Sc2Ta2Al3 [P6/mmm], +1% biaxial strain in the (0001) plane, other dimensions held by GGA-PBEsol => mean NN distance 2.721 Å, shortest Ta nearest-neighbour distance 2.519 Å, longest Ta–neighbour distance in the first coordination sphere 3.299 Å
GaSb-I by PBEsol+D3(BJ) (remark: doubtful: the gap is so narrow that the bands may be crossed or inverted) => calculated minimum vertical band gap 0.019 eV [lab value: band gap = 0.81 eV (zinc blende, 0 K, temperature-dependent photoluminescence)]
Ga1 Si1 [I-4m2, No. 119] by r²SCAN => ρ_calc 4.830 g/cm3, mean NN distance 2.582 Å, cell length a 4.983 Å, unit cell dimension c 2.708 Å, average Ga-site bond length (6 nearest neighbors) 2.624 Å
Fe3 Ni8 Pt1 [Pmmm, No. 47], +3% biaxial strain in the (001) plane by GGA-PBEsol => near-Fermi-level density of states (DOS, window half-width ≈ 0.4 eV) 0.938 states/eV per atom, spin polarization near EF -57.01 %, maximum spin magnetic moment on a single atom 2.905 μB, strain-induced change in total energy 14.57 meV atom⁻¹, average in-plane stress (σxx + σyy)/2 (tensile > 0) 6.732 GPa